First-principles data

## C14H8CuN4S2 [C2/c]
HSE results
size of the largest magnetic moment inside any copper atomic sphere: 0.75 Bohr magnetons

## Ra2Fe2O5 [P4/mmm]
HSE results
size of the largest magnetic moment inside any iron atomic sphere: 3.80 Bohr magnetons

## Sc4V2O9 [#165]
HSE results
size of the largest magnetic moment inside any vanadium atomic sphere: 1.54 Bohr magnetons

## CaCu3Cr2Sb2O12 [#201]
HSE results
size of the largest magnetic moment inside any chromium atomic sphere: 2.45 Bohr magnetons
size of the largest magnetic moment inside any copper atomic sphere: 0.73 Bohr magnetons

## MgMn2Br6 [C2/m]
HSE results
size of the largest magnetic moment inside any manganese atomic sphere: 4.57 Bohr magnetons

## CaY2IrO6 [#14]
HSE results
size of the largest magnetic moment inside any iridium atomic sphere: 0.53 Bohr magnetons

## CuMn(PO4)2 [P21/m]
HSE results
size of the largest magnetic moment inside any manganese atomic sphere: 3.28 Bohr magnetons
size of the largest magnetic moment inside any copper atomic sphere: 0.10 Bohr magnetons

## Sr6Ca2Mn5Fe3O24 [#3]
HSE results
size of the largest magnetic moment inside any iron atomic sphere: 3.53 Bohr magnetons
size of the largest magnetic moment inside any manganese atomic sphere: 2.75 Bohr magnetons

## Fr2NaCeF6 [#225]
HSE results
size of the largest magnetic moment inside any cerium atomic sphere: 0.93 Bohr magnetons

## Na2YHgF8 [P-1]
HSE results
size of the largest magnetic moment inside any mercury atomic sphere: 0.35 Bohr magnetons
size of the largest magnetic moment inside any fluorine atomic sphere: 0.17 Bohr magnetons

## YbMnF6 [#2]
HSE results
size of the largest magnetic moment inside any manganese atomic sphere: 3.31 Bohr magnetons
size of the largest magnetic moment inside any ytterbium atomic sphere: 0.98 Bohr magnetons

## RbCeMgBr6 [#163]
HSE results
size of the largest magnetic moment inside any cerium atomic sphere: 0.99 Bohr magnetons

## Li2FeV(P2O7)2 [#1]
HSE results
size of the largest magnetic moment inside any iron atomic sphere: 4.08 Bohr magnetons
size of the largest magnetic moment inside any vanadium atomic sphere: 1.55 Bohr magnetons

## K2Hg2NiBr8 [#2]
HSE results
size of the largest magnetic moment inside any nickel atomic sphere: 1.66 Bohr magnetons

## Ba2FeMoO6 [Immm]
HSE results
size of the largest magnetic moment inside any iron atomic sphere: 3.53 Bohr magnetons
expt.: Ba2FeMoO6 (Fm-3m): ordered moment = 4.1 μB (for Fe, give or take 0.1, at 10 K, by neutron diffraction, on a powder)

## RbTi2Cl7 [#11]
HSE results
size of the largest magnetic moment inside any titanium atomic sphere: 0.78 Bohr magnetons